PET-OMAD-S (machine-learned potential) run on BaAg2Sn2 [I4/mmm], biaxially strained by -0.75% in the (100) plane finished: volume = 25.8 Å³/atom [observed: unstrained BaAg2Sn2 (I4/mmm): volume 26.26 Å³/atom (diffraction)]
PET-OMat-S (machine-learned potential) run on CaAuLi [Imm2], under 3 GPa pressure finished: volume = 20.8 Å³/atom
SG4 run on LaBiAl2O6 [R3] finished: volume = 10.8 Å³/atom
DFT (PBEsol) run on Al3GaN4 [P6_3mc] finished: volume = 10.7 Å³/atom
HSE03 run on Ga3B2NP4 [R3m] finished: volume = 14.9 Å³/atom
HISS run on SrZnInGe2 [Imm2] finished: volume = 22.9 Å³/atom
SG4 run on LuSiS [P4/nmm] finished: volume = 18.2 Å³/atom
DFT (PBEsol) run on Al2In2N2PAs [Pmm2], biaxially strained by +2% in the (100) plane finished: volume = 18.0 Å³/atom
PET-OMat-S (machine-learned potential) run on NbMoNiAl [F-43m] finished: volume = 15.0 Å³/atom
DFT (PBEsol) run on Ag2Li2SrP2 [R-3m] finished: volume = 18.0 Å³/atom
vdW-DF-C09 run on Mg2Pb2SnS5 [R3m], uniaxial [0001] strain of -2.4% finished: volume = 22.4 Å³/atom
HSE06 hybrid DFT run on Zr2NiSb [Amm2] finished: volume = 19.5 Å³/atom
r2SCAN+rVV10 run on GeBi2Se4 [R-3m], under 1.5 GPa pressure finished: volume = 26.1 Å³/atom
DFT (PBEsol) run on ThO2 [Fm-3m], -1.5% uniaxial strain along [111] finished: volume = 14.3 Å³/atom [observed: unstrained ThO2 (Fm-3m): volume 14.57 Å³/atom (diffraction)]
DFT-LDA run on LiYPdSi [F-43m] finished: volume = 15.8 Å³/atom
vdW-DF run on LaIr2Ga2 [I4/mmm] finished: volume = 20.0 Å³/atom
DFT-LDA run on VTiSiC3 [P3m1], at 6 GPa finished: volume = 10.9 Å³/atom
PBE0 run on Ba4Cd2Bi3As [Cm] finished: volume = 38.3 Å³/atom
DFT (PBEsol) run on BiTeS [C2/m] finished: volume = 30.1 Å³/atom
PET-OMat-S (machine-learned potential) run on B4P3Sb [Amm2], uniaxial [100] strain of -0.75% finished: volume = 13.3 Å³/atom
LAK run on NbTiCN [P-6m2] finished: volume = 11.2 Å³/atom
SevenNet-0+D3(BJ) (machine-learned potential) run on SbTe2 [C2/m] finished: volume = 31.2 Å³/atom
DFT (PBEsol) run on CrNi5 [P4/mmm] finished: volume = 10.5 Å³/atom
DFT (PBEsol) run on Rb2PbZnF6 [Fm-3m], under 2.5 GPa pressure finished: volume = 16.7 Å³/atom
DFT (PBEsol) run on Be2SeTe [P-4m2] finished: volume = 19.4 Å³/atom
r2SCAN meta-GGA run on Mg2CdZnO4 [P-4m2] finished: volume = 12.8 Å³/atom
r2SCAN meta-GGA run on Ta3C2Si [P6_3/mmc] finished: volume = 12.8 Å³/atom
r2SCAN meta-GGA run on FeNiPt8 [P2/m] finished: volume = 14.7 Å³/atom
GAM run on NiCuSb2 [P-3m1] finished: volume = 19.2 Å³/atom [observed: volume 18.26 Å³/atom (diffraction)]
PET-OMAD-S (machine-learned potential) run on ZrCu2Ga [Fm-3m] finished: volume = 14.5 Å³/atom
SOGGA run on CsAgAlF6 [C2] finished: volume = 18.2 Å³/atom [observed: CsAgAlF6 (Pnma): volume 15.37 Å³/atom (diffraction)]
r2SCAN meta-GGA run on Fr2YInI6 [Fm-3m] finished: volume = 50.9 Å³/atom